First-principles data

We ran GW (G₀W₀@LDA) on Janus SnSSe [P3m1] (external pressure of 1.5 GPa) and found that its theoretical band gap is 1.08 eV. Experimentally, SnSSe (alloy, P-3m1) has a band gap of 1.59 eV (nanostructure, diffuse reflectance).

When YSc₂In₃N₆ (yttrium scandium indium nitride) [P3m1] is calculated with HSE06, the theoretical band gap is 2.42 eV.

We ran GW (G₀W₀@PBE) on Al₃P₂As [P3m1] ((0001) plane strained biaxially by +2.4%) and found that its theoretical band gap is 2.04 eV.

When FeSi-type RuSi is calculated with PBE0@PBE, the theoretical band gap is 1.08 eV. When it is measured, the band gap is 0.26 eV (electrical transport).

When Au₄In₇Sb (gold indium antimonide) [Amm2] is calculated with PBEsol, the theoretical band gap is 0.00 eV.

We ran HSE03 on AlB₃N₄ [Imm2] and found that its theoretical band gap is 3.71 eV.

When ScCu₂GaO₄ (scandium copper gallium oxide) [P-3m1] is calculated with GW (G₀W₀@PBE), the theoretical band gap is 2.41 eV.

When GaAs (gallium arsenide) [F-43m] (at the lattice parameters of GaP) is calculated with r2SCAN+D3(BJ), the theoretical band gap is 1.56 eV. When unstrained GaAs (cubic, F-43m) is measured, the band gap is 1.42 eV (direct).

We ran PBEsol on MgSiO3 [C2/m] (-1% biaxial strain in the (001) plane) and found that its theoretical band gap is 4.66 eV. As measured, unstrained MgSiO3 (enstatite, Pbca) has a band gap of 8.8 eV (300 K, normal-incidence specular reflectance).

We ran GW (G₀W₀@PBE) on Ca₂ZrTiO₆ (calcium zirconium titanium oxide) [Fm-3m] and found that its theoretical band gap is 4.01 eV.

When β-quartz GeO₂ [P6₂22] is calculated with HSE06, the theoretical band gap is 4.68 eV. When GeO2 (rutile, P42/mnm) is measured, the optical gap is 5.35 eV (direct-allowed transition).

We ran LDA on TaMn₂ intermetallic [P6₃/mmc] ((0001) plane strained biaxially by +1.6%) and found that its theoretical band gap is 0.00 eV.

When YSc₂InN₄ (yttrium scandium indium nitride) [I4/mmm] is calculated with HSE06, the theoretical band gap is 1.59 eV.

When Mo3WSe8 [Pmm2] (-1.5% biaxial strain in the (010) plane) is calculated with PBE0, the theoretical band gap is 2.00 eV.

When Ba₂YInSe₅ (barium yttrium indium selenide) [Cmc2₁] is calculated with PBE0@PBE, the theoretical band gap is 2.70 eV. Experimentally, it has a band gap of 2.31 eV (powder, diffuse reflectance).

When Mg₂Zn₃S₄Se [R3m] is calculated with HSEsol, the theoretical band gap is 2.76 eV.